| Crystal | Space group | System | Functional | Remark | Result | observed |
|---|---|---|---|---|---|---|
| Cu2Se | Pn-3m | - | MACE-MPA-0+D3(BJ) (machine-learned potential) | - | highest zone-center phonon frequency of the computed cell 360.2 cm⁻¹ | - |
| CsSnO6I | P312 | - | r²SCAN | - | calculated lowest direct band-gap energy E_dir 3.205 eV | - |
| BP | P42/mnm | - | GGA-PBEsol | - | calculated lowest direct band-gap energy E_dir 1.200 eV | BP (F-43m): smallest direct gap 4.25 eV (film, photo- and electroreflectance) |
| CsLiAu2F8 | Imm2 | - | PET-MAD-S 1.6 (machine-learned potential) | - | lowest ω_opt(Γ) (< 0 if imaginary) -207.4 cm⁻¹ | - |
| delafossite PdCoO2 | R-3m | [1-100] axis strained uniaxially by -0.75% | MACE-MPA-0 (machine-learned potential) | without LO-TO splitting | highest-frequency Γ mode without LO–TO splitting 527 cm⁻¹ | unstrained PdCoO2 (delafossite, R-3m): highest zone-centre phonon 730 cm⁻¹ (single crystal) |
| Rb2Zn2PAs | P-6m2 | - | PET-OMat-S (machine-learned potential) | - | second-order elastic constant C44 12.58 GPa; ν_VRH 0.239; speed of sound (longitudinal, polycrystalline) 3.901 km s⁻¹; transverse acoustic velocity vT in polycrystalline form 2.284 km s⁻¹; Debye temperature from elastic wave velocities 247.4 K | - |
| Nb4N3 | R-3m | - | r²SCAN+SOC | doubtful: it includes the strain energy of another functional's geometry | formation energy from the elements -1.0 eV atom⁻¹ | - |
| GaAl2BP4 | P3m1 | biaxial ε∥ = +0.5%, (0001) plane | DD-r²SCANH | - | calculated Eg 1.5 eV | - |
| Ag3Cu | Pmm2 | - | GGA-PBEsol | - | formation energy from the elements 0.1 eV atom⁻¹ | - |
| Cu2SiSe3 | Cmc21 | - | GGA-PBEsol | - | cell volume per atom 20 Å³/atom | - |
| NaLuAs2O7 | C2 | lattice fixed to that of NaScAs2O7 | r²SCAN | - | avg. NN distance rNN 1.760 Å; Lu-site bond length averaged over the 6 nearest neighbours 2.164 Å | - |
| Sn2Si2Ge | R3m | - | PET-OMat-S (machine-learned potential) | - | transverse acoustic velocity vT in polycrystalline form 2.731 km s⁻¹; Debye temperature from elastic wave velocities 300.3 K | - |